FeCoPtNi<sub>5</sub> [Pmm2] was studied in HSE, where its total magnetic moment per atom equals 1.22 Bohr magnetons per atom.
ZrTaSiSn [P3m1] was studied in PET-MAD-S 1.6 (machine-learned potential) (remark: without LO-TO splitting), where its highest-frequency Γ mode without LO–TO splitting equals 437 cm⁻¹.
Within LDA, SrNbF<sub>6</sub> [Fm-3m] is found to have a cell volume per atom of 20.0 Å³ per atom.
Within GGA-PBEsol, HgSiSe [P3m1] (at a pressure of 2 GPa) is found to have a unit-cell parameter a of 3.646 angstrom, a unit-cell parameter c of 5.393 angstrom, a crystallographic density D<sub>x</sub> of 8.229 g cm⁻³, an average nearest-neighbour interatomic distance of 2.610 angstrom, a shortest center-to-vertex distance in the Se coordination polyhedron of 2.535 angstrom and a longest Se bond length in the first coordination shell of 2.535 angstrom.
Within MN15-L, wolframite-type MgWO<sub>4</sub> is found to have a computed lowest direct bandgap of 4.152 eV. In experiments on it, the band gap is 4.06 eV (wolframite, direct, optical absorption).
ZrV<sub>2</sub>C [Cmcm] was studied in GGA-PBEsol, where its enthalpy of formation equals -0.36 eV per atom.
Ca<sub>2</sub>PI [P3m1] was studied in PET-OMat-S+D3(BJ) (machine-learned potential), where its cell volume per atom equals 31.7 Å³ per atom. In experiments on Ca2PI (R-3m), the volume is 29.75 Å³/atom (diffraction).
Cd5CrNi2O8 [P4/mmm] was studied in SevenNet-0 (machine-learned potential), where its incompressibility equals 145 GPa.
K2CaH4 [I4/mmm] was studied in SevenNet-0 (machine-learned potential), where its modulus of rigidity (Hill average) equals 13.45 GPa, its VRH-averaged elastic modulus E equals 33.04 GPa, its elastic stiffness constant C<sub>11</sub> equals 53.81 GPa, its elastic stiffness constant C<sub>12</sub> equals 9.19 GPa, its elastic stiffness constant C<sub>13</sub> equals 8.61 GPa and its elastic stiffness constant C<sub>33</sub> equals 29.21 GPa.
Within vdW-DF-C09, H2MnO2 [C2/m] (-1% biaxial strain in the (001) plane) is found to have a maximum local spin moment of 4.466 μ_B, a strain-induced change in total energy of 1.006 meV atom⁻¹ and a mean in-plane stress σ<sub>∥</sub> (positive = tensile) of -1.696 GPa. Measurements on unstrained H2MnO2 (trigonal, P-3m1) find an ordered moment of 4.9 μB (for Mn, 4.2 K).
Ga<sub>5</sub>NP<sub>4</sub> [Imm2] was studied in r²SCAN, where its CBM effective mass equals 0.13 m_0.
Within r²SCAN, cubic PbTiO3 [Pm-3m] is found to have a computed energy band gap of 1.96 eV.
Within GGA-PBEsol, HTT La<sub>2</sub>NiO<sub>4</sub> (uniaxially strained by +4.5% along [001]) (remark: not the ground state) is found to have a total magnetic moment per atom of 0.03 Bohr magnetons per atom.
tetragonal SrHfO3 [I4/mcm] was studied in MACE-MPA-0 (machine-learned potential), where its enthalpy of formation equals -3.55 eV per atom. Experimentally, SrHfO3 (monoclinic) has a formation enthalpy of -1827 kJ/mol.
Within HSE12s, ordered Zr<sub>0.5</sub>Ti<sub>2.5</sub>C<sub>2</sub> [P3m1] is found to have a cell volume per atom of 12.6 Å³ per atom.
Within MACE-MPA-0 (machine-learned potential), Ga2Al2B3P7 [R3m] is found to have a lowest q = 0 optical phonon frequency ν<sub>opt</sub> (minus sign if imaginary) of 49.58 cm⁻¹.
Within WC, SmIr<sub>3</sub>B [Pm-3m] is found to have an electronic density of states near the Fermi level (within about 0.2 eV) of 1.802 states/eV per atom, a degree of spin polarisation around E<sub>F</sub> of 71.53 % and a maximum local spin moment of 5.224 μ_B.
Within HSE06+D3(BJ), ScPS<sub>4</sub> [P-1] (-0.75% (001) biaxial strain) is found to have a computed lowest direct bandgap of 2.916 eV.
Within BEEF-vdW, WPt<sub>2</sub>Se<sub>4</sub>Te<sub>2</sub> [Cm] is found to have a computed energy band gap of 0.00 eV.
Within MACE-MPA-0 (machine-learned potential), Y2Ru3RhB4C2 [C222] is found to have a lowest q = 0 optical phonon frequency ν<sub>opt</sub> (minus sign if imaginary) of 46.39 cm⁻¹.
Within r²SCAN, Ba<sub>2</sub>TcO<sub>4</sub> [I4/mmm] (in the Sr<sub>2</sub>TcO<sub>4</sub> lattice) is found to have an average nearest-neighbour interatomic distance of 2.123 angstrom and a ⟨d<sub>NN</sub>⟩ (Ba site, 9-fold coordination) of 2.700 angstrom.
CaHgPH [P6<sub>3</sub>mc] was studied in WC, where its CBM effective mass equals 0.28 m_0.
Ca<sub>3</sub>Y [Cmmm] (at a pressure of 6 GPa) was studied in r²SCAN, where its unit-cell parameter a equals 3.914 angstrom, its lattice parameter b equals 5.670 angstrom, its unit-cell parameter c equals 11.63 angstrom, its crystallographic density D<sub>x</sub> equals 2.691 g cm⁻³, its average nearest-neighbour interatomic distance equals 3.445 angstrom and its shortest center-to-vertex distance in the Ca coordination polyhedron equals 3.445 angstrom.
Within r²SCAN, PdCdIn<sub>4</sub> [P4/mmm] is found to have an enthalpy of formation of -0.23 eV per atom.
Pt2Al3 [P-3m1] was studied in EV93, where its electronic density of states near the Fermi level (within about 0.2 eV) equals 0.174 states/eV per atom.
Ta2Mo2S7Te [P3m1] was studied in rev-vdW-DF2, where its electronic density of states near the Fermi level (within about 0.4 eV) equals 0.372 states/eV per atom.
Mo<sub>3</sub>Ag<sub>4</sub>Cu [P2/m] was studied in r²SCAN, where its ⟨d<sub>NN</sub>⟩ (Mo site, 12-fold coordination) equals 2.849 angstrom.
CdHg<sub>3</sub>STe<sub>3</sub> [Amm2] (+1% (001) biaxial strain) was studied in PBE0, where its computed energy band gap equals 0.64 eV.
Within rMGGAC, C<sub>6</sub>H<sub>23</sub>N<sub>3</sub>NiO<sub>7</sub>Te [P-1] is found to have a total magnetic moment per atom of 0.05 Bohr magnetons per atom.
Ba<sub>6</sub>Ni<sub>5</sub>O<sub>15</sub> [R32] (at a pressure of 9 GPa) was studied in MACE-MPA-0 (machine-learned potential), where its cell volume per atom equals 13.3 Å³ per atom.
Within GGA-PBEsol, RbMgCrCl<sub>6</sub> [P312] (collinear AFM, moments changing sign from one (10-10) plane to the next) is found to have a total magnetic moment per atom of 0.00 Bohr magnetons per atom.
Within LAK, Hg<sub>2</sub>ZnTe<sub>3</sub> [P-3m1] is found to have a cell volume per atom of 29.1 Å³ per atom.